Simulation summary

According to PBE0@PBE, the (11-20) surface of CdZnSSe (P3m1) (8.1 Å film) has an electron affinity of 3.36 eV.
At the GGA-PBEsol level, YSc2InN4 (I-4m2) shows a theoretical band gap of 0.67 eV.
According to GGA-PBEsol, the Al_Te (q = 0) defect in CuAlTe2 (copper aluminum ditelluride) (R-3m) (28-atom supercell, referenced to the pure elements) has a formation energy of 1.41 eV.
Measurements on YPO4 (I41/amd) find a bulk modulus of 149 GPa (zircon, 300 K, synchrotron powder XRD). At the SevenNet-l3i5 (machine-learned potential) level, xenotime yttrium phosphate (I41/amd) shows a bulk modulus of 134 GPa.
According to r²SCAN, the Sc_Hf defect in monoclinic hafnium oxide (P21/c) (site fraction 1/8) has a net spin moment of the cell of 1 μB and a largest spin moment on one atom of 0.172 μB.
At the GGA-PBE level, the (0001) surface of Li3Al2 (R-3m) (14.1 Å film) shows a surface energy of 1.90 J/m2.
At the LDA level, SrPd2P2 (I4/mmm) shows a density of states within about 0.2 eV of the Fermi level of 0.380 states/eV per atom.
According to LDA, L12 MnNi3(111) (4.0 Å thin film) (remark: doubtful: it includes the strain energy of another functional's geometry) has a surface energy of 3.02 J/m2.
At the GGA-PBE level, HfScN2 (P4/mmm) shows a density of states within about 0.4 eV of the Fermi level of 0.210 states/eV per atom, a highest zone-centre vibration of the computed cell of 496.0 cm⁻¹ and an energy of mixing from HfN and ScN in the Fm-3m structure of -85.05 meV/atom.
At the r²SCAN level, the V_O (q = 0) defect (5-fold site) in KLiMnO2 (C2/m) (30 atoms per supercell) shows a largest spin moment on one atom of 4.381 μB.
At the GGA-PBE level, the H_i (q = 0) defect in Pt3NiGeSi3 (Pm) (32-atom supercell, referenced to the pure elements) shows a formation energy of 1.13 eV.
According to revTPSS, Cd3Ga2SnO8 (Cm) has a mean electron effective mass of 0.13 m_e.